First-principles data

DFT-PBE run on CsNbO₃ (P4mm, No. 99) finished: ρ = 4.904 g/cm3, average nearest-neighbor distance = 2.130 Å, unit-cell edge length a = 3.857 Å, c-axis length = 6.232 Å, smallest separation between any niobium atom and another atom = 1.789 Å
DFT-PBE run on NaOH (Pbcm) finished: ρ = 2.195 g/cm3, average nearest-neighbor distance = 1.439 Å, unit-cell edge length a = 3.199 Å, unit-cell parameter b = 6.041 Å, c-axis length = 6.262 Å, smallest separation between any sodium atom and another atom = 2.365 Å; vs measured: NaOH (Cmcm): density = 2.03 g/cm³
DFT (LDA) run on Cd2SSe (P4/mmm) finished: ρ = 6.808 g/cm3, average nearest-neighbor distance = 2.734 Å, unit-cell edge length a = 3.867 Å, c-axis length = 5.479 Å, mean distance between the cadmium site and the 6 closest atoms = 2.736 Å
DFT-PBEsol run on Au4PO4I (C2/m) finished: ρ = 9.972 g/cm3, unit-cell edge length a = 12.27 Å, c-axis length = 8.507 Å, conventional-cell β = 115.5 deg, mean distance between the iodine site and the 4 closest atoms = 2.787 Å
PBE+D3(BJ) run on ordered SnS₀.₅SeTe₀.₅ (P3m1, No. 156) finished: ρ = 5.942 g/cm3, average nearest-neighbor distance = 2.773 Å, unit-cell edge length a = 3.824 Å, c-axis length = 12.25 Å, mean distance between the tin site and the 6 closest atoms = 2.915 Å
DFT-r2SCAN run on HfZrTiS₆ (P3m1, No. 156) finished: ρ = 5.097 g/cm3, average nearest-neighbor distance = 2.507 Å, unit-cell edge length a = 4.661 Å, c-axis length = 8.828 Å, average distance from the S site to the atoms in its nearest-neighbour shell = 2.853 Å
PBE+D3(BJ) run on SnPtS₄ (P2/m, No. 10) finished: ρ = 6.123 g/cm3, average nearest-neighbor distance = 2.430 Å, unit-cell edge length a = 5.282 Å, unit-cell parameter b = 3.630 Å, c-axis length = 6.252 Å, conventional-cell β = 90.75 deg
DFT-PBEsol run on wurtzite GaSb (P63mc) finished: ρ = 5.607 g/cm3, average nearest-neighbor distance = 2.638 Å, unit-cell edge length a = 4.299 Å, c-axis length = 7.086 Å, mean distance between the antimony site and the 4 closest atoms = 2.641 Å; vs measured: GaSb (sphalerite, F-43m): density = 5.619 g/cm³
DFT-PBE run on Na2LiOs2O6 (R-3) finished: ρ = 7.107 g/cm3, average nearest-neighbor distance = 2.070 Å, unit-cell edge length a = 4.967 Å, c-axis length = 17.36 Å, mean distance between the sodium site and the 11 closest atoms = 2.619 Å
rev-vdW-DF2 run on TaMoSe₄ (P6̄m2, No. 187) finished: ρ = 7.707 g/cm3, average nearest-neighbor distance = 2.573 Å, unit-cell edge length a = 3.377 Å, c-axis length = 12.93 Å, mean distance between the selenium site and the 3 closest atoms = 2.573 Å
DFT-PBE run on HfSiO₄ (C2, No. 5) finished: ρ = 3.673 g/cm3, average nearest-neighbor distance = 1.757 Å, unit-cell edge length a = 9.248 Å, unit-cell parameter b = 5.370 Å, c-axis length = 9.855 Å, conventional-cell β = 91.69 deg; vs measured: HfSiO4 (tetragonal, I41/amd): density = 7 g/cm³ (298 K)
DFT-PBEsol run on In₂AuSb₃ (Imm2, No. 44) finished: ρ = 6.747 g/cm3, average nearest-neighbor distance = 2.708 Å, unit-cell edge length a = 4.605 Å, unit-cell parameter b = 13.96 Å, c-axis length = 6.066 Å, mean distance between the gold site and the 4 closest atoms = 2.646 Å
DFT-PBE run on Cs2TlBiBr6 (Fm-3m), -0.75% biaxial strain in the (001) plane finished: ρ = 4.405 g/cm3, average nearest-neighbor distance = 3.172 Å, shortest Bi–neighbor distance in the first coordination shell = 2.867 Å, distance from Bi to its farthest first-shell neighbor = 2.880 Å, out-of-plane strain normal to (001) = 0.213 %
DFT-PBEsol run on Rb₂CuSbBr₆ (P3̄m1, No. 164) finished: ρ = 4.450 g/cm3, average nearest-neighbor distance = 2.912 Å, unit-cell edge length a = 7.539 Å, c-axis length = 6.335 Å, mean distance between the bromine site and the 2 closest atoms = 2.734 Å
DFT-r2SCAN run on InBiGaAlSb₄ (Aem2, No. 39) finished: ρ = 5.513 g/cm3, average nearest-neighbor distance = 2.756 Å, unit-cell edge length a = 9.082 Å, unit-cell parameter b = 9.079 Å, c-axis length = 13.26 Å
DFT-PBEsol run on GeO2 (Fm-3m) finished: ρ = 6.382 g/cm3, average nearest-neighbor distance = 2.068 Å, unit-cell edge length a = 4.775 Å, smallest separation between any germanium atom and another atom = 2.068 Å; vs measured: GeO2 (phase not stated): density = 4.25 g/cm³
PBE+D3(BJ) run on Al2NP (P3m1) finished: ρ = 3.043 g/cm3, average nearest-neighbor distance = 2.106 Å, unit-cell edge length a = 3.293 Å, c-axis length = 11.49 Å, average distance from the Al site to the atoms in its nearest-neighbour shell = 2.148 Å
DFT-PBE run on ordered Hg₀.₅Mg₀.₅S (P3m1, No. 156) finished: ρ = 4.805 g/cm3, average nearest-neighbor distance = 2.505 Å, unit-cell edge length a = 4.147 Å, c-axis length = 6.707 Å, mean distance between the magnesium site and the 4 closest atoms = 2.488 Å
DFT-PBEsol run on SrPdO₂ (P4/mmm, No. 123) finished: ρ = 6.775 g/cm3, average nearest-neighbor distance = 2.172 Å, unit-cell edge length a = 4.033 Å, c-axis length = 3.406 Å, mean distance between the strontium site and the 8 closest atoms = 2.639 Å
DFT-PBEsol run on orthorhombic FeSe₂ finished: ρ = 7.402 g/cm3, average nearest-neighbor distance = 2.334 Å, unit-cell edge length a = 4.731 Å, unit-cell parameter b = 5.703 Å, c-axis length = 3.555 Å, mean distance between the selenium site and the 3 closest atoms = 2.343 Å; vs measured: density = 7.2 g/cm³ (ferroselite, directly measured, natural mineral), a = 4.788, b = 5.778, c = 3.582 Å (198 K, diffraction, on the paper's own axes)
DFT-PBE run on AgTaO₃ (Pm3̄m, No. 221) finished: ρ = 8.773 g/cm3, average nearest-neighbor distance = 2.163 Å, unit-cell edge length a = 3.995 Å, mean distance between the silver site and the 12 closest atoms = 2.825 Å; vs measured: AgTaO3 (perovskite type): density = 9.244 g/cm³ (X-ray cell volume)
DFT-PBE run on LaLuAl₂O₆ (R32, No. 155) finished: ρ = 7.228 g/cm3, average nearest-neighbor distance = 1.991 Å, unit-cell edge length a = 5.338 Å, c-axis length = 12.96 Å, mean distance between the lutetium site and the 3 closest atoms = 2.218 Å
DFT-PBE run on Pd₃Ni₄ (R3̄m, No. 166), magnetic moments reversed on every other (112̄0) plane finished: ρ = 10.13 g/cm3, average nearest-neighbor distance = 2.529 Å
DFT-PBE run on inverse Heusler Ti₂CoSi, under biaxial strain of +1% in the (001) plane finished: ρ = 5.505 g/cm3, average nearest-neighbor distance = 2.616 Å, shortest Co–neighbor distance in the first coordination shell = 2.616 Å, distance from Co to its farthest first-shell neighbor = 2.616 Å, out-of-plane strain normal to (001) = -0.972 %
DFT-PBE run on Sr₂TiNbO₆ (I4/m, No. 87) finished: ρ = 5.348 g/cm3, average nearest-neighbor distance = 2.139 Å, unit-cell edge length a = 5.646 Å, c-axis length = 8.026 Å, mean distance between the niobium site and the 6 closest atoms = 2.015 Å
DFT-PBEsol run on GaB₄N₃Sb₂ (R3m, No. 160) finished: ρ = 5.637 g/cm3, average nearest-neighbor distance = 1.719 Å, unit-cell edge length a = 3.184 Å, c-axis length = 40.11 Å, average distance from the Sb site to the atoms in its nearest-neighbour shell = 2.175 Å
DFT-PBE run on L12 Pt₃In (Pm3̄m, No. 221) finished: ρ = 17.53 g/cm3, average nearest-neighbor distance = 2.862 Å, unit-cell edge length a = 4.048 Å, mean distance between the indium site and the 12 closest atoms = 2.862 Å; vs measured: density = 18.33 g/cm³ (yixunite), a = 3.99 Å (Cu3Au type)
DFT-PBEsol run on AuInO₂ (P3m1, No. 156) finished: ρ = 8.652 g/cm3, average nearest-neighbor distance = 2.149 Å, unit-cell edge length a = 3.642 Å, c-axis length = 5.743 Å, mean distance between the indium site and the 4 closest atoms = 2.149 Å
DFT-PBEsol run on Cd (Fm3̄m, No. 225) finished: ρ = 9.006 g/cm3; vs measured: Cd (hcp, P63/mmc): density = 8650 kg/m³ (293 K)
DFT-r2SCAN run on KGeI₃ (R3m, No. 160) finished: ρ = 3.722 g/cm3, average nearest-neighbor distance = 2.939 Å, unit-cell edge length a = 8.276 Å, c-axis length = 11.11 Å, mean distance between the potassium site and the 12 closest atoms = 4.291 Å
DFT-PBEsol run on YScIn₂N₄ (P4/mmm, No. 123) finished: ρ = 6.822 g/cm3, average nearest-neighbor distance = 2.278 Å, unit-cell edge length a = 3.307 Å, c-axis length = 9.335 Å, mean distance between the indium site and the 6 closest atoms = 2.337 Å
DFT-PBE run on ordered Hf₀.₂₅Zr₀.₇₅O₂ (Pmmm, No. 47) finished: ρ = 6.168 g/cm3, average nearest-neighbor distance = 2.112 Å